RbCdYCl₆ (space group P312, #149) | DFT (PBEsol) | calculated band gap 4.15 eV
Mg₂HgZnTe₄ (space group Pmm2, #25) | DFT (PBEsol) | calculated band gap 0.97 eV
MgAl₂Se₄ (space group I4̄2m, #121), +3% biaxial strain in the (001) plane, other dimensions held | GW (G0W0@r2SCAN) | calculated band gap 3.53 eV
strontium orthostannate (space group Cmce, #64), at 10 GPa | r2SCANh+SOC | calculated band gap 5.27 eV [experiment: Sr2SnO4 (Cmce) at ambient pressure: optical gap 4.6 eV (roughly, at an unstated temperature, by optical absorption)]
Pb3SnSe4 (space group R-3m), -2% biaxial strain in the (0001) plane | hybrid DFT (HSE06) (remark: doubtful: the gap is so narrow that the bands may be crossed or inverted) | calculated band gap 0.10 eV
RaCaSe2 (space group R-3m) | vdW-DF-cx | calculated band gap 1.85 eV
Mn₂CuGe (space group P4/mmm, #123) | HSEsol (remark: doubtful: it relaxed to a cell whose proportions differ from the given one's by over 8%) | calculated band gap 0.00 eV
MoTaC2 (space group P3m1) | MS1 | calculated band gap 0.00 eV
In₃Al₃Sb₂As₄ (space group P3m1, #156) | rMS-RPBEl | calculated band gap 0.29 eV
BaSnO3 (space group Cmmm), on the lattice of BaTiO3 | SG4 | calculated band gap 2.19 eV [experiment: unstrained BaSnO3 (cubic perovskite, Pm-3m): band gap 2.95 eV (single crystal, optical transmission)]
Ag2AuCu (space group P4/mmm) | DFT (PBEsol) | calculated band gap 0.00 eV
Be₂CdZn₂S₅ (space group R3m, #160), at 16 GPa | DFT (LDA) | calculated band gap 1.80 eV